Calculated properties

When CsNaMg2P2 (space group P4mm) is calculated with r²SCAN, the electron effective mass m* is 0.24 mₑ.

We ran GW (G0W0@r²SCAN) on CuNbO3 (space group P21/c) (-2% biaxial strain in the (001) plane) and found that its strong optical absorption onset E_onset at 10 μm⁻¹ is 1.937 eV, its reflectance at 589 nm is 32.26 %, its refractive index at a wavelength of 589 nm is 3.472, its k at 589 nm is 0.709, its refractive index at a wavelength of 193 nm is 2.454 and its k at 193 nm is 1.374.

When BeCaO2 (space group I-42d) (+1.5% biaxial strain in the (001) plane, other dimensions held) is calculated with revTPSS, the theoretical bandgap is 4.71 eV.

We ran r²SCAN on Pb3SnS4 (space group Pmma) (remark: doubtful: the cells may differ in a second way, such as a distortion that only some of them made, so their differences needn't come from the stated change) and found that its energy relative to the ordered Pmn21 structure is 7.377 meV per atom.

When Pt4AgPdSi2 (space group Cm) is calculated with HSE06, the N(E) within ~0.2 eV of E_F is 0.281 states/eV per atom.

We ran PET-OMat-S (machine-learned potential) on Cu6InGe (space group P4/mmm) and found that its mean atomic volume is 13.5 Å3/atom.

We ran HSE06 on MnPd4Ni (space group P-1) and found that its theoretical bandgap is 0.00 eV.

When LaTaN2O (space group Fmmm) (+1.5% biaxial strain in the (001) plane) is calculated with HSE06, the theoretical direct band gap is 1.550 eV, the directional harmonic mean hole mass ⟨1/m_h*⟩⁻¹ is 1.780 mₑ, the strain-induced change in total energy is 7.363 meV per atom and the avg. in-plane stress (+ = tension) is 6.152 GPa. As measured, unstrained LaTaN2O (alloy, Imma) has a band gap of 2.0 eV (optical measurement).

We ran PET-OMAD-S (machine-learned potential) on Cd5MgSe4Te2 (space group P3m1) (+0.8% uniaxial strain along [11-20]) and found that its strain-induced change in total energy is 0.222 meV per atom and its uniaxial stress (+ tensile, − compressive) is 0.302 GPa.

We ran r²SCAN on K2CeAg2S4 (space group C2/m) and found that its theoretical bandgap is 0.53 eV.

When Ca6MoWO12 (space group R-3) (+1% uniaxial strain along [11-20]) is calculated with r²SCAN, the mean atomic volume is 14.0 Å3/atom.

We ran r²SCAN on Nb2MoO8 (space group Cmm2) (at 5 GPa) and found that its unit-cell parameter a is 3.748 Å, its unit-cell edge length b is 20.47 Å, its length of lattice vector c is 3.898 Å, its calculated density is 4.551 g/cm3, its nearest-neighbor distance averaged over all atoms is 1.840 Å and its minimum first-shell distance around Mo is 1.712 Å.

When MoCu3RuNi3 (space group Cm) is calculated with r²SCAN, the N(E) within ~0.4 eV of E_F is 0.936 states/eV per atom and the energy relative to the ordered Pmm2 structure is -67.94 meV per atom.

When ZrVS2Se2 (space group P-6m2) (on the lattice of MoVS2Se2) is calculated with r²SCAN+D3(BJ), the magnetic moment per atom is 0.15 μ_B/atom.

When MgZnGa2Al2O8 (space group Imm2) is calculated with PBEsol, the electron effective mass m* is 0.30 mₑ.

When Ga3Al5N7Sb (space group P3m1) is calculated with r²SCAN, the calculated density is 4.544 g/cm3, the nearest-neighbor distance averaged over all atoms is 1.960 Å, the unit-cell parameter a is 3.126 Å, the length of lattice vector c is 24.36 Å and the mean Sb-site bond distance (CN = 4) is 3.033 Å.

When SiGe (space group P-4m2) (+1.5% biaxial strain in the (100) plane) is calculated with SCAN, the theoretical bandgap is 0.48 eV. In the lab, Si0.5Ge0.5 (alloy, amorphous) shows an optical gap of 1.45 eV (film, hydrogenated a-Si,Ge:H, about 50 at.% Ge, glow discharge, Tauc plot).

When stannite Cu2ZnSnSe4 is calculated with HSE06, the theoretical bandgap is 0.63 eV. Experiment gives Cu2ZnSnSe4 (I-4) a band gap of 1.0 eV.

When InSbS3Se (space group P1) is calculated with PBEsol (remark: doubtful: it relaxed to a cell whose proportions differ from the given one's by over 8%; without LO-TO splitting), the highest-frequency Γ mode without LO–TO splitting is 357 cm-1.

We ran r²SCAN on Ga2AlAs2P (space group Imm2) and found that its mean atomic volume is 21.9 Å3/atom.

We ran MACE-MPA-0 (machine-learned potential) on Ba2ZnMoO6 (space group Fm-3m) and found that its mean atomic volume is 13.9 Å3/atom.

We ran rev-vdW-DF2 on LiSbO2 (space group P21/m) and found that its polycrystalline shear wave velocity is 1.787 km s⁻¹ and its Θ_D (elastic) is 242.3 K.

When PrMo2Si2C (space group P4/mmm) is calculated with HSE06, the N(E) within ~0.2 eV of E_F is 0.304 states/eV per atom.

When Sr4Rh3P (space group Pmm2) is calculated with HSE06, the ΔE_f is -0.55 eV/atom.